Simulation summary

Crystal & Space group & Case & Method & Remark & Calculated band gap [eV] & expt. \\
\hline
PbSiGe$_2$ & #115 & +1% biaxial strain in the (001) plane & LDA & - & 0.0 & - \\
rock-salt AlN & - & - & rSCAN & - & 5.4 & AlN (P63mc): band gap = 6.02 eV (298 K, direct) \\
Pb$_2$SSe & - & freestanding sheet & PBE & - & 1.5 & - \\
wurtzite InP & #186 & - & HSE06 & - & 1.3 & InP (P63mc): band gap = 1.42 eV (nanostructure, 300 K, photoluminescence) \\
GeSi5N8 & Pm & -0.8% biaxial strain in the (001) plane & HSE06@PBE & - & 5.5 & - \\
In$_4$Se$_3$ & #58 & +2.4% biaxial strain in the (001) plane & HSE03 & doubtful: the step to a band edge, which was taken from another method's bands, may not hold here & 0.4 & unstrained In4Se3 (orthorhombic, Pnnm): band gap = 0.64 eV (direct) \\
LaGe$_2$SbTe$_5$ & #156 & - & HSEsol & - & 0.9 & - \\
tetragonal HfO$_2$ & - & +2% biaxial strain in the (110) plane, other dimensions held & HSE06@PBE & - & 6.5 & unstrained HfO2 (amorphous): band gap = 5.7 eV (electron energy loss spectroscopy) \\
PbZn$_3$Se$_2$Te$_2$ & #6 & - & PBE & - & 0.9 & - \\
InAl$_2$As$_3$ & #8 & - & HSE06@PBE & - & 1.8 & - \\
Al$_3$NSb$_2$ & #119 & on the lattice of Al3NAs2 & HSE06 & - & 0.0 & - \\
La2LuAlO6 & C2/m & -2.4% uniaxial strain along [010] & PBE0@PBE & - & 6.7 & - \\
rock-salt ZnO & #225 & +3% biaxial strain in the (001) plane & GLLB-SC & - & 1.7 & unstrained ZnO (wurtzite, P63mc): band gap = 3.2 eV \\
YSc$_2$Ga$_2$N$_5$ & #44 & +1.6% uniaxial strain along [001] & PBE0 & - & 2.6 & - \\
Sn$_2$S$_3$Se & #156 & -0.75% biaxial strain in the (0001) plane & LDA & - & 0.4 & - \\
HfGeO4 & P-4m2 & - & HSE06 & - & 2.7 & - \\
ZnGa2S4 & C2 & - & PBE0 & - & 4.2 & - \\
ScVI$_6$ & #162 & - & HSE06 & - & 0.0 & - \\
WMoSe4 & - & sheet & r2SCAN & - & 1.6 & - \\
HfZrTi$_2$O$_8$ & #3 & - & HSE06 & - & 4.4 & - \\
CdF$_2$ & #136 & +1.2% biaxial strain in the (001) plane & PBE0@PBE & - & 5.7 & unstrained CdF2 (Fm-3m): band gap = 8.0 eV (approximate value) \\
Mo4Se5Te3 & Pm & - & PBEsol & - & 0.7 & - \\
Li$_8$HfO$_6$ & #148 & +2% biaxial strain in the (0001) plane & PBE & doubtful & 5.3 & - \\
SnZrS$_2$Se$_2$ & - & freestanding sheet, on the lattice of SnPtS2Se2 & WC & - & 0.0 & - \\
MnFe2Ni9 & P-3m1 & -1.5% biaxial strain in the (0001) plane & PBE & - & 0.0 & - \\
GaBN$_2$ & #160 & at 20 GPa & WC & - & 2.5 & - \\
HfPtSi & #216 & on the lattice of TiPtSi & TASK & - & 1.9 & - \\
Sc5In2N7 & C2/m & +1.6% biaxial strain in the (010) plane & LDA & - & 0.7 & - \\
ScGaN$_2$ & #166 & on the lattice of ScAlN2 & LDA & - & 1.3 & - \\
HfSiC$_2$ & #160 & +1.5% uniaxial strain along [1-100], other dimensions held & r2SCAN & - & 1.5 & - \\
Li$_2$BiVS$_6$ & #148 & - & PBEsol & - & 0.0 & - \\
Se & P3121 & - & LDA & - & 0.4 & band gap = 1.8 eV (grey (trigonal)) \\